First-principles data

compound & symmetry & system & method & B_0 [GPa] & lab value \\
\hline
YSc₂AlN₄ & P1, #1 & P1 ordered phase, 58% dissimilar pairs & PET-OMAD-S (machine-learned potential) & 173 & - \\
B2 AgMg & Pm-3m & - & vdW-DF-C09 & 76 & bulk modulus 66.2 GPa (single crystal, 250 K, adiabatic) \\
cesium bromide (CsBr) & P6₃/mmc, #194 & - & DFT-PBEsol & 10 & CsBr (CsCl type, Pm-3m): bulk modulus 15.5 GPa (mean cation polyhedral modulus, equals crystal's by symmetry) \\
GeSi9 & R3m & - & PET-OMAD-S (machine-learned potential) & 86 & - \\
Sn₇Si & P4̄3m, #215 & - & PET-OMAD-S (machine-learned potential) & 44 & - \\
Ge₂NBr & Pmn2₁, #31 & - & DFT (LDA) & 35 & - \\
PbTaO₃ & Pm3̄m, #221 & - & MACE-MPA-0 (machine-learned potential) & 181 & - \\
CoCu & Cm, #8 & - & EAM (force field) & 135 & - \\
IrPtNi₂Si₄ & Pm, #6 & - & PET-OMat-S (machine-learned potential) & 178 & - \\
SrCaS2 & P4/mmm & - & DFT (r2SCAN) & 56 & - \\
L12 AuCu₃ & - & - & DFT-PBEsol & 170 & bulk modulus 152 GPa \\
HfAsI & P3m1, #156 & - & PBE+D3(BJ) & 32 & - \\